When O_C (5-fold site) in alpha-magnesium sesquicarbide (dopant: O, 16.7%) is calculated with DD-PBE0, the theoretical maximum gap around the Fermi energy is 2.035 eV and the theoretical highest occupied to lowest unoccupied eigenvalue gap is 2.035 eV.
We ran WC on Bi substituting for Te (site 1 of 2) in Pb5S2Te3 (C2/m) (1 in 9) and found that its theoretical maximum gap around the Fermi energy is 0.373 eV and its theoretical highest occupied to lowest unoccupied eigenvalue gap is 0.000 eV.
When B_Al in In₃Ga₃Al₂N₈ (C222, no. 21) (dopant: B, 12.5%) is calculated with HSE06 hybrid DFT, the theoretical maximum gap around the Fermi energy is 2.186 eV and the theoretical highest occupied to lowest unoccupied eigenvalue gap is 2.186 eV.
When Cr substituting for Mo (next to 3 S and 3 Se) in WMo3S4Se4 (Imm2) (1 in 6) is calculated with HSE06 hybrid DFT, the theoretical maximum gap around the Fermi energy is 1.075 eV and the theoretical highest occupied to lowest unoccupied eigenvalue gap is 1.075 eV.
When neutral In_Sc (site 2 of 2) in Sc₃In₃Ga₂N₈ (C2/m, no. 12) (48-atom supercell) is calculated with GW (G0W0 from PBEsol), the theoretical maximum gap around the Fermi energy is 1.933 eV and the theoretical highest occupied to lowest unoccupied eigenvalue gap is 1.933 eV.
When Al substituting for Zn in KZnSb (P-6m2) (1 in 8) is calculated with r2SCAN+D3(BJ) (remark: doubtful: the moment doesn't fit the electron count, so bands are partly filled on this k-mesh), the theoretical maximum gap around the Fermi energy is 0.383 eV and the theoretical highest occupied to lowest unoccupied eigenvalue gap is 0.000 eV.
In experiments on TiO2 (Pbcn), the band gap is 3.18 eV (powder, nanostructure, valence-loss EELS and UV-VIS diffuse reflectance). When Fe_Ti in titanium dioxide-II (on 1 of 8 sublattice sites) is calculated with HSE06 hybrid DFT, the theoretical maximum gap around the Fermi energy is 1.521 eV, the theoretical highest occupied to lowest unoccupied eigenvalue gap is 1.521 eV, the net magnetic moment of the simulation cell (spin only) is 4 μ_B and the largest local spin magnetic moment μ_spin is 3.530 μ_B.
We ran PBEsol0 on V substituting for Ti in SrTiF6 (Fm-3m) (1 in 4) (remark: doubtful) and found that its theoretical maximum gap around the Fermi energy is 3.986 eV.